Simulation summary

crystal & symmetry & case & experimental value & functional & remark & result \\
\hline
LiPbAlBi2 & Pmmm & +3.6% biaxial strain in the (001) plane, other dimensions held & - & PBEsol & - & energy difference ΔE with respect to the unstrained lattice 11.63 meV per atom; direction-averaged in-plane stress σ$_{ip}$ (positive for tension) 1.523 GPa \\
CaMnN2 & P63/mmc & no spin & - & PBE & doubtful & total energy relative to the ferromagnetically initialized calculation 813.2 meV per Mn atom \\
WB$_4$ & Immm, no. 71 & - & WB4 (P63/mmc): volume = 7.42 Å³/atom (diffraction) & WC & - & V/N 8.5 Å³ per atom \\
cubic BP & - & - & BP (F-43m): smallest direct gap = 4.25 eV (film, photo- and electroreflectance) & GW (G₀W₀@PBEsol) & - & calculated smallest direct gap 4.291 eV \\
HfIr$_2$ & Fd-3m, no. 227 & - & - & PET-OMat-S (machine-learned potential) & - & bulk elastic modulus 249 GPa \\
CuMnSb & I-4m2, no. 119 & +2% (001) biaxial strain & unstrained CuMnSb (F-43m): band gap = 0 eV (a metal, no gap) & PBEsol & - & calculated band-gap energy 0.00 eV \\
Si2GeO6 & C2 & +1.5% biaxial strain in the (001) plane & - & PET-MAD-S 1.6 (machine-learned potential) & - & V/N 13.3 Å³ per atom \\
ordered Hf$_{0.75}$Zr$_{0.25}$O$_2$ & P1, no. 1 & [010]–[001] shear strain: +1.5% & - & PBEsol & - & calculated band-gap energy 3.82 eV \\